Formula	Space group	Case	experimental value	Functional	Remark	Average volume per atom [Å^3/atom]
CdAgCu	I4mm	-	-	DFT-r2SCAN	-	16.2
CsRbS	F-43m	-	-	DFT-r2SCAN	-	42.5
Ca2SCl2	P-3m1	-	-	DFT (LDA)	-	23.8
In4AlPSb4	R3m	-	-	DFT-r2SCAN	-	32.1
AlPtNb6	Pm-3	-	-	DFT (LDA)	-	16.7
Pt2Nb	Immm	(001) plane strained biaxially by -1.6%	unstrained Pt2Nb (Immm): volume 15.60 Å³/atom (diffraction)	rVV10	-	16.3
Zn3HgS2Te2	P3m1	-	-	HSEsol	-	24.8
Zn3MnTe4	P-42m	(110) plane strained biaxially by +1.6%	-	DFT-PBEsol	-	28.8
In4GaP3Sb2	R3m	at 2 GPa	-	DFT-PBEsol	-	26.9
Sn2SeS	C2/m	-	-	DFT-PBEsol	-	25.0
TaWGeSi3	P4mm	+1.6% biaxial strain in the (100) plane	-	DFT-HSE06	-	14.6
Cd5S2Se3	R-3m	-	-	DFT-PBEsol	-	21.2
MoC	Cmcm	-	-	DFT-r2SCAN	-	11.3
SnGeSi4	P3m1	-	-	DFT (LDA)	-	22.2
Mg5S4Se	R3m	-	-	DFT-HSE06	-	23.4
ilmenite NiTiO3	R-3	-	volume 10.11 Å³/atom (diffraction)	DFT-HSE06	not the ground state	10.0
AgCsPo	P4/nmm	-	-	DFT (LDA)	-	35.4
CrB-type ScSi	-	-	-	DFT (LDA)	-	17.1
Sb2O2Se	I4/mmm	-	-	PBE0	-	16.6
Cs2K2Mg4Sb3As	I4mm	-	-	DFT-HSE06	-	33.7
PbSe	P6_3/mmc	-	PbSe (Fm-3m): volume 28.71 Å³/atom (diffraction)	DFT (LDA)	-	27.8
RbLiMgSe2	I-4m2	-	-	DFT-r2SCAN	-	26.3
GaCdRhIr	F-43m	-	-	DFT-HSE06	-	14.9
BeCd2MgS4	Pm	-	-	SevenNet-0 (machine-learned potential)	-	22.2